Computed values

PBE gives orthorhombic silver iron oxide (Cmcm) (+2% uniaxial strain along [100]) a maximum first-shell bond length around oxygen of 2.100 angstrom and an average strain perpendicular to the loading direction of -0.469 %.

PBEsol predicts that gaspéite (nickelous carbonate) (+1.5% shear strain between [11-20] and [1-100]) has a largest single-site spin moment (m_max) of 1.509 μB, a ΔE vs. the undeformed cell of 0.625 meV atom⁻¹ and a stress in shear of 1.510 GPa. As measured, NiCO3 (R-3c) has an ordered moment of 1.9 μB (for Ni, at 4.5 K, by neutron diffraction, on a powder).